Computed values

crystal  space group  functional  cell volume per atom [A^3/atom]  observed
PbTlSCl  P-1  r²SCAN+rVV10  28  -
Na2SeO4  Fddd  r²SCAN+rVV10  13  volume = 13.94 Å³/atom (diffraction)
LaLi3As2  P-3m1  r²SCAN+rVV10  19  -
Ti2CaSrO6  R3  DFT (r2SCAN)  12  -
tribarium tungstate (Ba3WO6)  R-3  DFT (r2SCAN)  17  -
GeSbTe2Cl  R3m  r²SCAN+rVV10  29  -
cubic perovskite sodium metaantimonate  -  hybrid DFT (HSE06)  12  NaSbO3 (R-3): volume = 12.92 Å³/atom (diffraction)
PtSrLi8  R-3  DFT (r2SCAN)  24  -
rhombohedral lead(II) zirconate  R3m  DFT (r2SCAN)  15  PbZrO3 (Pbam): volume = 14.27 Å³/atom (100 K, diffraction)
Al4GaW  P6322  DFT (r2SCAN)  15  -
InGaS2  Pmn21  r²SCAN+rVV10  22  -
stibnite diantimony trisulfide  -  r²SCAN+rVV10  25  volume = 24.41 Å³/atom (diffraction)
TaCu3TeSe3  R3m  DFT (r2SCAN)  24  -
Al3Tc2  P-3m1  r²SCAN+rVV10  16  -
TcTiAs2  Pmc21  DFT (r2SCAN)  16  -
zirconium disilicide (ZrSi2)  Cmcm  r²SCAN+rVV10  17  volume = 16.79 Å³/atom (diffraction)